DFT-PBEsol predicts that wurtzite GeC (at 4.5 GPa) (remark: without LO-TO splitting) has a highest zone-center phonon of 786 cm⁻¹.

DFT-PBE predicts that hexagonal close-packed Y (remark: without LO-TO splitting) has a highest zone-center phonon of 149 cm⁻¹.

DFT-PBEsol predicts that C1 Hf1 N1 Nb1 (space group P3m1) (remark: without LO-TO splitting) has a highest zone-center phonon of 723 cm⁻¹.

DFT-PBEsol predicts that cubic KZnF3 (remark: without LO-TO splitting) has a highest zone-center phonon of 423 cm⁻¹. Experiment gives KZnF3 (Pm-3m) a highest zone-centre phonon of 408.1 cm⁻¹ (single crystal, infrared reflectivity at room temperature).

Stillinger-Weber (force field) predicts that zinc-blende ZnS (space group F-43m) (+2.4% biaxial strain in the (001) plane, other dimensions held) (remark: without LO-TO splitting) has a highest zone-center phonon of 454 cm⁻¹. In the lab, unstrained ZnS (F-43m) shows a highest zone-centre phonon of 277.5 cm⁻¹ (16 K, Raman scattering).

PET-OMat-S (machine-learned potential) gives AuCu3-type YIn3 (ε_biax = +1% in the (001) plane, all other strains zero) (remark: without LO-TO splitting) a highest zone-center phonon of 148 cm⁻¹.

DFT-PBEsol predicts that cubic GaAs (uniaxial strain ∥ [110]: -2.4%) (remark: without LO-TO splitting) has a highest zone-center phonon of 274 cm⁻¹. Experiment gives unstrained GaAs (F-43m) a highest zone-centre phonon of 268.2 cm⁻¹ (far-infrared ellipsometry).

GFN1-xTB (tight binding) predicts that beta-Sn (space group I41/amd) (at 1.5 GPa) (remark: without LO-TO splitting) has a highest zone-center phonon of 213 cm⁻¹. When Sn (β-Sn, I41/amd) at ambient pressure is measured, the highest zone-centre phonon is 132.5 cm⁻¹ (Γ5 mode, neutron scattering).

DFT-PBEsol predicts that C2 Ta1 V1 (space group P-6m2) (remark: without LO-TO splitting) has a highest zone-center phonon of 798 cm⁻¹.

DFT-PBE gives NbMo2 (space group I4/mmm) (remark: without LO-TO splitting) a highest zone-center phonon of 256 cm⁻¹.

PET-OMAD-S (machine-learned potential) predicts that 2H-CuYO2 (space group P63/mmc) (remark: without LO-TO splitting) has a highest zone-center phonon of 727 cm⁻¹.

DFT-PBEsol gives Nb1 W1 (space group Pm-3m) (remark: without LO-TO splitting) a highest zone-center phonon of 237 cm⁻¹.

DFT-PBEsol predicts that NiAs-type TiAs (remark: without LO-TO splitting) has a highest zone-center phonon of 282 cm⁻¹.

DFT-PBEsol gives CsCl-type ScCu (remark: without LO-TO splitting) a highest zone-center phonon of 193 cm⁻¹.

DFT-PBEsol predicts that Ga1 In2 N3 (space group I4/mmm) (remark: without LO-TO splitting) has a highest zone-center phonon of 625 cm⁻¹.

DFT-r2SCAN predicts that RuAgRh2 (space group P3m1) (remark: without LO-TO splitting) has a highest zone-center phonon of 253 cm⁻¹.

DFT-PBEsol predicts that Cu2 Hf1 In1 (space group Fm-3m) (remark: without LO-TO splitting) has a highest zone-center phonon of 176 cm⁻¹.

DFT-PBEsol predicts that ruarsite (RuAsS) (remark: without LO-TO splitting) has a highest zone-center phonon of 459 cm⁻¹.

DFT-r2SCAN gives Ag2 Al1 Ni1 (space group F-43m) (remark: without LO-TO splitting) a highest zone-center phonon of 231 cm⁻¹.

PET-OMAD-S (machine-learned potential) predicts that CuPt-ordered InGaAs2 (space group R3m) (remark: without LO-TO splitting) has a highest zone-center phonon of 240 cm⁻¹.

SevenNet-0 (machine-learned potential) predicts that Ag1 Al1 Cu1 (space group P3m1) (remark: without LO-TO splitting) has a highest zone-center phonon of 321 cm⁻¹.

PET-MAD-S 1.6 (machine-learned potential) gives AgGa (space group P-6m2) (remark: without LO-TO splitting) a highest zone-center phonon of 150 cm⁻¹.

DFT-PBEsol predicts that luzonite Ga3AlAs4 (remark: without LO-TO splitting) has a highest zone-center phonon of 355 cm⁻¹.

DFT-PBEsol gives C2 Si1 W1 (space group P-4m2) (remark: without LO-TO splitting) a highest zone-center phonon of 781 cm⁻¹.